{"formula": "Mg2Si", "sg": "Fm-3m", "xc": "PBE+D3", "remark": "without LO-TO splitting", "ω_max(Γ) [cm^-1]": 294, "experiment": "highest zone-centre phonon 266.9 cm⁻¹ (300 K, infrared-active TO mode)"}
{"formula": "rock-salt TiN", "xc": "r²SCAN+D3", "remark": "without LO-TO splitting", "ω_max(Γ) [cm^-1]": 537}
{"formula": "pyrophanite (TiMnO3)", "xc": "r²SCAN0", "remark": "without LO-TO splitting", "ω_max(Γ) [cm^-1]": 722, "experiment": "highest zone-centre phonon 684 cm⁻¹ (ilmenite, ceramic, 300 K, Raman spectroscopy)"}
{"formula": "YbTe", "sg": "Fm-3m, No. 225", "xc": "AM05", "remark": "without LO-TO splitting", "ω_max(Γ) [cm^-1]": 123, "experiment": "zone-centre TO phonon 98 cm⁻¹ (IR)"}